## triclinic Cs3LuBrCl5 (space group P1, #1)
PBEsol results
lowest optical-branch frequency at the BZ center (negative for an imaginary mode): 25.78 1/cm
direction-averaged optical dielectric constant: 2.678
long-wavelength refractive index n_∞ averaged over polarisation directions: 1.637

## PdNi4Zn5 (space group P4/mmm)
LAK results
density of states within about 0.2 eV of the Fermi energy: 0.328 states/eV per atom

## Ta6Cu3Ag (space group Amm2)
r2SCAN results
atomic volume: 16.1 Å³ per atom

## rhombohedral Mo2Ti3Mn (space group R-3m, #166), in the unit cell of Ta2Ti3Mn
PBEsol results
remark: without LO-TO splitting
maximum zone-center phonon frequency (no LO-TO splitting): 398 1/cm

## tetragonal LaRu2SiAs (space group I4mm, #107), -0.5% (001) biaxial strain
PBEsol results
remark: without LO-TO splitting
maximum zone-center phonon frequency (no LO-TO splitting): 383 1/cm

## triclinic SbI3Br2Cl6 (space group P-1, #2), under 6 GPa pressure
HSE06+D3(BJ) results
calculated energy gap: 1.90 eV

## trigonal WTi3SSe7 (space group P3m1, #156), in the unit cell of WMo3SSe7
r²SCAN+D3(BJ)-ATM+SOC results
density of states within about 0.4 eV of the Fermi energy: 0.272 states/eV per atom

## MgLa2InN (space group P4/mmm)
MS-B86bl results
density of states within about 0.2 eV of the Fermi energy: 0.311 states/eV per atom

## TiNiIrSn (space group I-4m2)
PBEsol results
shear modulus (VRH average): 60.00 GPa
aggregate Young's modulus Y (VRH): 163.6 GPa
elastic stiffness coefficient c11: 262.9 GPa
elastic stiffness coefficient c12: 141.4 GPa
elastic stiffness coefficient c13: 181.6 GPa
elastic stiffness coefficient c33: 269.6 GPa

## rhombohedral La2RuCu3 (space group R-3m, #166)
HSE06 results
calculated energy gap: 0.00 eV

## monoclinic Bi4Se4IBr2Cl (space group Cm, #8)
r²SCAN+D3(BJ) results
conduction-band effective mass: 0.30 m_e

## MgLaCu2 (space group Fm-3m), +3.6% biaxial strain in the (111) plane, other dimensions held
r2SCAN results
density of states within about 0.2 eV of the Fermi energy: 0.735 states/eV per atom
mean magnitude of the group velocity on the Fermi surface: 4.271 10⁵ m/s
avg. in-plane stress (+ = tension): 3.653 GPa

## Ba2SrSb2 (space group P-3m1)
HSE06 results
calculated minimum vertical band gap: 1.089 eV

## tetragonal MgGeP2 (space group P-4m2, #115), uniaxial [100] strain of -1.5%, laterally clamped
HSE06 results
calculated energy gap: 0.96 eV
experimental value: unstrained MgGeP2 (sphalerite, F-43m): band gap = 2.0 eV

## monoclinic La6Ge2SeS3 (space group C2, #5)
HSE06 results
atomic volume: 27.7 Å³ per atom

## orthorhombic ZnSiN2 (space group Pna21, #33), ε_biax = +1% in the (001) plane, all other strains zero
HSE06+BSE results
refractive index n at 589 nm with electron-hole interaction: 2.307
experimental value: ZnSiN2 (Pna21): refractive index = 2.205 (film, at 676.4 nm, along c, TE max guided mode, assumed to be n_z)

## tetragonal HfO2, -3.6% (001) biaxial strain
BEEF-vdW results
strain energy: 55.37 meV/atom
avg. in-plane stress (+ = tension): -22.28 GPa

## GeSi2 (space group C2/m)
HSE06 results
calculated minimum vertical band gap: 1.675 eV

## hexagonal Sr2PtCuAs2 (space group P-6m2, #187)
PBEsol results
lowest optical-branch frequency at the BZ center (negative for an imaginary mode): 53.51 1/cm
ρ_c (phonon-limited, 300 K): 1271 uOhm cm
dimensionless electron–phonon coupling λ_el-ph: 0.559

## Cs2La2SSe3 (space group P3m1)
r2SCAN results
remark: without LO-TO splitting
maximum zone-center phonon frequency (no LO-TO splitting): 232 1/cm

## CsCl-type VRu, ε_biax = -3% in the (111) plane, all other strains zero
HISS results
calculated energy gap: 0.00 eV
experimental value: unstrained VRu (CsCl type, Pm-3m): band gap = 0 eV (a metal, no gap)

## orthorhombic HfTi2V6Mn3 (space group Immm, #71)
HSE06 results
density of states within about 0.4 eV of the Fermi energy: 0.667 states/eV per atom

## tetragonal La3Ga2 (space group I4/mmm, #139), -1.5% (001) biaxial strain
HSEsol results
remark: doubtful: it relaxed to a cell whose proportions differ from the given one's by over 8%
lowest optical-branch frequency at the BZ center (negative for an imaginary mode): 39.96 1/cm

## trigonal Ti6O (space group P-31m, #162)
PET-OMAD-S (machine-learned potential) results
atomic volume: 14.8 Å³ per atom
experimental value: volume = 15.43 Å³/atom (diffraction)

## rhombohedral VFeF6 (space group R-3, #148), +2% (0001) biaxial strain
optB88-vdW results
total magnetic moment per atom: 0.38 μB/atom

## Ta8Al (space group I4/mmm)
LDA results
calculated energy gap: 0.00 eV

## rhombohedral Cd4HgSeTe4 (space group R3m, #160)
HSE06 results
calculated energy gap: 0.77 eV

## PtV2S4Se2 (space group C2/m), on the lattice of PtNb2S4Se2
HSE06+D3(BJ) results
density of states within about 0.2 eV of the Fermi energy: 0.139 states/eV per atom

## cubic CsRbCdZnF6 (space group F-43m, #216)
CAM-B3LYP results
bulk modulus K: 71 GPa

## MgTiAu2 (space group P63/mmc), on the lattice of MgScAu2
HSE06 results
density of states within about 0.2 eV of the Fermi energy: 0.436 states/eV per atom

## triclinic TlHPbF6 (space group P1, #1)
LDA results
calculated energy gap: 1.30 eV

## Ga2AlBP4 (space group R3m)
rMS-RPBEl results
formation energy from the elements: -0.29 eV/atom